| Formula | Symmetry | System | Method | Cell volume per atom [Å3/atom] | lab value |
|---|---|---|---|---|---|
| Cu3PSe4 | Pmn21 | -3% biaxial strain in the (001) plane | PBEsol | 19.3 | unstrained Cu3PSe4 (Pmn21): volume 20.45 Å³/atom (diffraction) |
| H2TeNF5 | P21 | - | rev-vdW-DF2 | 12.2 | volume 12.69 Å³/atom (160 K, diffraction) |
| Ir7Nb5 | Pmm2 | under 4 GPa | SevenNet-l3i5 (machine-learned potential) | 15.7 | - |
| Al8IrCu3 | Pm-3m | - | PBEsol | 16.0 | - |
| CuPTe3 | P42/mnm | under biaxial strain of -1.5% in the (001) plane | MACE-MPA-0 (machine-learned potential) | 28.8 | - |
| InGaP2 | P3m1 | -3% biaxial strain in the (0001) plane | PBEsol | 21.7 | - |
| NbHfS4 | P2/m | - | HSE06+D3(BJ) | 19.3 | - |
| Ir7Cr | Fm-3m | under biaxial strain of +3% in the (111) plane | HSE06 | 14.5 | - |
| ZnTe | R3m | - | Stillinger-Weber (force field) | 28.4 | ZnTe (F-43m): volume 28.22 Å³/atom (diffraction) |
| CaF2 | Fm-3m | +3% biaxial strain in the (110) plane | r²SCAN | 13.9 | unstrained CaF2 (Fm-3m): volume 13.59 Å³/atom (diffraction) |
| Co3GeTe4 | I-42m | - | PBEsol | 23.6 | - |
| cubic GeSe | - | under 2 GPa | LDA | 20.4 | GeSe (Pnma) at ambient pressure: volume 22.91 Å³/atom (diffraction) |
| Rb2Cs2TeSe | Aem2 | - | r²SCAN | 51.2 | - |
| TaYN2O | P21/c | - | r²SCAN | 12.5 | - |
| C14H8S2 | P21/c | under 4 GPa | rVV10 | 9.2 | - |
| Ni3GeS4 | Pmm2 | - | PBEsol | 16.3 | - |